## Ba4PtO6 (R-3c, rhombohedral)
evGW@r2SCAN results
calculated widest gap near the Fermi level: 3.337 eV
calculated gap between filled and empty levels: 3.337 eV

## NbMoSe3Te (Imm2, orthorhombic)
r2SCAN+D3(BJ) results
density of states within about 0.4 eV of the Fermi level: 0.472 states/eV per atom

## ZrVB4 (P6/mmm, hexagonal), Hf_Zr center, on 1 of 4 sublattice sites
r2SCAN results
reflectance at 589 nm: 52.78 %
refractive index at 589 nm: 2.638
refractive index at 193 nm: 1.887
extinction coefficient at 193 nm: 1.805

## ceria (CeO2), Ge_O center, with 12.5% germanium
HSE06 results
calculated widest gap near the Fermi level: 2.349 eV
calculated gap between filled and empty levels: 1.067 eV
observed: undoped CeO2 (Fm-3m): band gap = 3.19 eV

## ordered InAs0.8Sb0.2 (Cm, monoclinic), V_In⁰ center (next to 4 As), 30-atom simulation cell
PBEsol results
calculated gap between filled and empty levels: 0.000 eV

## Ca2AgIn (Fm-3m)
PBEsol results
volume: 25.8 Å³ per atom

## Zr4Se2Te3S3 (Cm)
r2SCAN+D3(BJ) results
volume: 27.3 Å³ per atom

## wolframite-type MgMoO4 (P2/c), Sb substituting for Mo, 1 in 4
HSE06 results
calculated widest gap near the Fermi level: 2.803 eV
calculated gap between filled and empty levels: 0.520 eV
net spin moment of the cell: 1 μB
largest spin moment on one atom: 0.362 μB
observed: undoped MgMoO4 (C2/m): band gap = 4.97 eV (single crystal, optical absorption edge)